First-principles data

* lonsdaleite (C) (space group P6₃/mmc): r2SCAN atomic volume 6 Å^3/atom; vs lab value: volume 5.66 Å³/atom (diffraction)
* cubic InLaPdSr (space group F-43m): r²SCAN+SOC atomic volume 28 Å^3/atom
* PtSnTe3S (space group P3m1), +1% uniaxial strain along [11-20]: rVV10 atomic volume 27 Å^3/atom
* orthorhombic P₄Se₃ (space group Pnma): HSE06+D3(BJ) atomic volume 24 Å^3/atom
* monoclinic B₂S₂Te₉ (space group C2): rVV10 atomic volume 30 Å^3/atom
* Ti2MoCu (space group Fm-3m): LDA atomic volume 14 Å^3/atom
* monoclinic Al₂Ca₂Ga₂SSe₇ (space group Pm): r²SCAN+rVV10 atomic volume 25 Å^3/atom
* chalcopyrite AgGaSe₂ (space group I-42d): HSE06 atomic volume 25 Å^3/atom; vs lab value: volume 24.26 Å³/atom (diffraction)
* tetragonal Mg₂SSe (space group I-42d): TPSS atomic volume 25 Å^3/atom
* TaRhPb (space group F-43m): PET-OMat-S (machine-learned potential) atomic volume 21 Å^3/atom
* Ga3AlP2As2 (space group P3m1), +1.6% uniaxial strain along [1-100]: MACE-MPA-0 (machine-learned potential) atomic volume 22 Å^3/atom
* trigonal HfLu₂N₃ (space group P-3m1): r2SCAN atomic volume 13 Å^3/atom
* hexagonal MgTi₅ (space group P-6m2): r²SCAN+SOC atomic volume 18 Å^3/atom
* orthorhombic Hg₃S₃TeZn (space group Pmn2₁): r²SCAN+SOC atomic volume 26 Å^3/atom
* rhombohedral AgCl₆Na₂Rh (space group R3): HSE06 atomic volume 26 Å^3/atom
* hexagonal AlMg₃Y₃Zn₂ (space group P-62m): SCAN atomic volume 23 Å^3/atom
* L12 Pd3Sn (space group Pm-3m): revTPSS atomic volume 16 Å^3/atom; vs lab value: volume 15.61 Å³/atom (diffraction)
* tetragonal AlInO₂ (space group I4mm), [110] axis strained uniaxially by +1%: r²SCAN+D4 atomic volume 15 Å^3/atom
* In2BrCl (space group Pm): SevenNet-l3i5 (machine-learned potential) atomic volume 33 Å^3/atom
* tetragonal Br₅Cs₂MoO (space group I4mm), (001) plane strained biaxially by +3%: PBEsol atomic volume 34 Å^3/atom
* rhombohedral Cu₂LiRh₃S₆ (space group R-3): PET-OMat-S (machine-learned potential) atomic volume 15 Å^3/atom
* orthorhombic BInNP (space group Pmc2₁): PET-OMAD-S (machine-learned potential) atomic volume 14 Å^3/atom
* BiSb3Se6 (space group Pm): rVV10 atomic volume 29 Å^3/atom
* SrGa3Al4 (space group P4/mmm): r2SCAN atomic volume 20 Å^3/atom